Calculated properties

orthorhombic BCoMn [No. 46] by hybrid DFT (HSE06) (remark: doubtful: the cell and its end members may not have kept one structure) => Mn₂B–Co₂B mixing energy (I4/mcm endmembers as reference) -562.7 meV/atom
TiNb5C3 [P31m] by SevenNet-0 (machine-learned potential) => formation energy -0.57 eV per atom
rhombohedral ordered AlAs₀.₈Sb₀.₂ [No. 160] by WC => theoretical band gap 0.64 eV
cubic NbNi₅ [No. 216] by DFT (r2SCAN) => formation energy -0.18 eV per atom
SnTaNbS4O2 [Cm] by DFT (PBEsol) (remark: doubtful: the cell and its end members may not have kept one structure) => SnTaNbO₆–SnTaNbS₆ mixing energy (Cm endmembers as reference) -48.12 meV/atom
trigonal Sc₂CH₂ [No. 164], +0.5% isotropic strain within the (0001) plane by DFT (r2SCAN) => ε_zz (z normal to the (0001) plane) -0.280 %
Na3Au3H4F2 [Cm] by DFT (PBEsol) => frequency of the lowest Γ-point optical mode (negative values denote imaginary frequencies) 15.66 cm-1, average electronic part of the relative permittivity 5.303, long-wavelength index of refraction (isotropic average) 2.303
CaC2-type strontium acetylide, -4.5% isotropic strain within the (001) plane by PBEsol+D3(BJ) => average volume per atom 16.7 A^3/atom; vs measured: unstrained SrC2 (I4/mmm): volume 19.09 Å³/atom (diffraction)
tetragonal Au₂SbSc [No. 139] by r2SCAN+SOC => DOS near E_F (about ±0.2 eV) 0.367 states/eV per atom, mean Fermi velocity ⟨v_F⟩ 7.742 10⁵ m/s
Hg3Se2Te [Imm2] by PET-MAD-S 1.6 (machine-learned potential) => G_Hill 11.85 GPa, E_Hill 32.56 GPa, Poisson's ratio (Hill) 0.374, longitudinal wave velocity of the polycrystalline aggregate 2.751 km/s, transverse acoustic velocity v_T in polycrystalline form 1.236 km/s, Θ_D (elastic) 131.2 K
hexagonal Ga₃Rh₂Y [No. 191] by PET-MAD-S 1.6 (machine-learned potential) => G_Hill 61.73 GPa, E_Hill 158.8 GPa, elastic modulus C11 181.3 GPa, elastic modulus C12 74.25 GPa, elastic modulus C13 93.53 GPa, elastic modulus C33 251.2 GPa
Ca3SiO5 [P-43m] by DFT (PBEsol) => incompressibility 109 GPa